DFT results

Within r2SCAN+rVV10, CdBeAl$_2$Se$_5$ (space group P1, no. 1) is found to have a net magnetic moment of 0.0 μB per atom. Within DFT-r2SCAN, BaTa2O6 (space group P-31m) is found to have an electron self-trapping energy of 1.00 eV, a depth of the self-trapped electron's level of 2.48 eV and a depth of the level of an electron self-trapped on Ta of 2.48 eV. MgO: MgO with 1 B, 1 C and 1 H added, and 1 O removed, in charge state +2, structure e5d638 was studied in our DFT code (PBEsol), where its energy from the start equals -2.22 eV. Within r2SCAN+rVV10, the (01-12) surface of Y3SbAs2 (space group P-3m1) is found to have a surface energy of 0.8 J/m². Te5O12F6 (space group P-3) was studied in r2SCAN+rVV10, where its volume equals 12 Å³ per atom. LiCu$_3$SiS$_4$ (space group Pnma, no. 62) was studied in DFT-HSE06, where its calculated least direct gap equals 2.92 eV. Within our DFT code (r2SCAN), the 4H polytype of SiC containing 10^17.5 Al atoms/cm³ and 10^17.2 Sn atoms/cm³ as dopants after growth at 1850 °C in a 10^−1 bar hydrogen ambient with anion share 0.5 (remark: hydrogen from H2 or its compound with the anion, whichever gives it the lower chemical potential) is found to have a log10 of the holes per cm³ of 17.09, a log10 of the compensating charge per cm³ of 13.01 and a supersaturation of 0.450 eV. Within DFT-r2SCAN, Ba4Ac2Al9 (space group R-3m) is found to have a formation energy of -0.3 eV per atom. Within DFT-PBEsol, MgTc$_3$Co$_3$P$_4$ (space group P-6m2, no. 187) is found to have a volume of 12 Å³ per atom. PaON (space group P4/nmm, no. 129) was studied in DFT-r2SCAN, where its net magnetic moment equals 0.0 μB per atom. Li$_4$Re$_4$O$_7$SeF$_{16}$ (space group Pm, no. 6) was studied in r2SCAN+rVV10, where its calculated band gap equals 1.5 eV. BaCa$_4$Te$_5$ (space group P6$_3$/mmc, no. 194) was studied in r2SCAN+rVV10, where its formation energy equals -1.9 eV per atom. Within r2SCAN+rVV10, hexagonal trisodium antimonide is found to have a volume of 29 Å³ per atom. In the lab, it shows a volume of 29.48 Å³/atom (diffraction). Within DFT-r2SCAN, KCu$_5$S$_3$ (space group Pmma, no. 51) is found to have a formation energy of -0.4 eV per atom. Within our DFT code (PBEsol), Si: silicon with 2 Al and 1 As added, and 1 Si removed, in charge state +2, structure 614f8e is found to have an energy from the start of 0.20 eV. alpha-triberyllium dinitride was studied in DFT-r2SCAN, where its density equals 2.74 g/cm³ and its cohesive energy equals 5.41 eV/atom. When it is measured, the density is 2.71 g/cm³ (cubic). BaGaGeH (space group P3m1, no. 156) was studied in r2SCAN+rVV10, where its net magnetic moment equals 0.0 μB per atom. Y4Ni2CdSn (space group I4/mcm) was studied in DFT-r2SCAN, where its volume equals 24 Å³ per atom. The (110) surface of LuAcAg2 (space group Fm-3m) was studied in DFT-r2SCAN, where its surface energy equals 0.8 J/m². Within VASP (PBEsol with hybrid band edges), 4H-SiC, doped with 10^20.5 cm⁻³ Al, grown at 2200 °C with anion share 0.5 and 10^−1 bar of hydrogen, annealed at 1200 °C (remark: hydrogen from H2 or its compound with the anion, whichever gives it the lower chemical potential; in holes, at the solubility limit) is found to have a log10 of the doping limit per cm³ of 17.60. BP grown in a hydrogen ambient (10^−1 bar, 1100 °C, anion share 0.5) with Be at a doping level of 10^18 cm⁻³ and given a post-growth anneal at 700 °C was studied in our DFT code (r2SCAN) (remark: in holes, at the solubility limit), where its log10 of the doping limit per cm³ equals 19.13. Within DFT-r2SCAN, AcBeGe (space group I41md) is found to have a net magnetic moment of 0.2 μB per atom. Within an estimate of Eu²⁺'s light (r2SCAN+U ΔSCF and a learned potential's force constants), KLiSiF$_6$ (space group F-43m, no. 216) is found to have an estimated Stokes shift of Eu²⁺ of 0.16 eV and an estimated width of Eu²⁺'s emission band at 300 K of 156 meV. TaC on 1.8 nm HfO2 and 0.7 nm SiO2, cap plane with 1 Ti, oxygen plane with 2 N was studied in DFT-PBE, where its work of separation equals 5.55 J/m². Within DFT-r2SCAN, Pd$_6$SiAs$_2$ (space group P-62m, no. 189) is found to have a formation energy of -0.5 eV per atom. The (001) surface of Ba2PtAg (space group P21/m) was studied in DFT-r2SCAN, where its work function equals 2.0 eV. Pt$_2$InSn (space group Pmmn, no. 59) was studied in DFT-r2SCAN, where its formation energy equals -0.6 eV per atom. the (001) RuAsTe surface (space group P2$_1$/c, no. 14) was studied in r2SCAN+rVV10, where its surface energy equals 1.4 J/m². Within r2SCAN+rVV10, averaged at 300 K, calcite-type gallium orthoborate is found to have a mean hole mass of 2.38 mₑ. Within DFT-r2SCAN, Lu$_3$Y$_2$Pt$_2$Pb (space group I-42m, no. 121) (remark: the magnetic order is undecided) is found to have a largest atomic moment of 0.04 μB, a magnetisation of 0.02 T and a size of the spin polarisation at Fermi level of 14 %. SiC: 4H-SiC with 2 C, 1 F and 1 N added, in charge state +1, structure a51269 was studied in our DFT code (PBEsol), where its energy from the start equals -5.75 eV. Within Quantum ESPRESSO (PBE, charged gate), Cl|Si3Ge1|NC at +1% strain with 24.5×10¹² holes per cm² is found to have a Stark shift of the gap of -129 meV.